compound  space group  case  method  result  lab value
Cr$_3$SiO$_8$  Pmmm  -  PET-OMat-S (machine-learned potential)  isotropic shear modulus μ (Hill approximation) 102.7 GPa; Hill Young's modulus E$_H$ 265.7 GPa  -
CoPd$_2$Ni  P4/mmm  biaxial ε$_∥$ = -1.5%, (110) plane  MACE-MPA-0 (machine-learned potential)  atomic volume 13 A^3/atom  -
NbWCo4  F-43m  -  PBEsol  length of lattice vector a 6.585 Å; density 11.92 g/cm³; average nearest-neighbor distance ⟨d$_{NN}$⟩ 2.458 Å; minimum first-shell coordination distance d$_{min}$ of Co 2.322 Å; d$_{max}$ from Co to its first coordination shell 2.334 Å  -
CsVMo$_2$O$_8$  P-3m1  -  HSE03  largest local spin magnetic moment μ$_{spin}$ 1.701 μ_B  -
MnCo$_7$  Cmm2  +1% [100] uniaxial strain  PBE  d$_{max}$ from Mn to its first coordination shell 2.544 Å; average strain perpendicular to the loading direction -0.341 %  -
monoclinic WP$_2$  -  -  PBEsol  DOS within ~0.2 eV of E$_F$ 0.270 states/eV per atom  -
stishovite (SiO2)  P42/mnm  -  SevenNet-0 (machine-learned potential)  atomic volume 8 A^3/atom  volume = 7.75 Å³/atom (diffraction)
TaSi$_5$C$_6$  P3m1  -  PET-MAD-S 1.6 (machine-learned potential)  elastic stiffness c44 112.8 GPa  -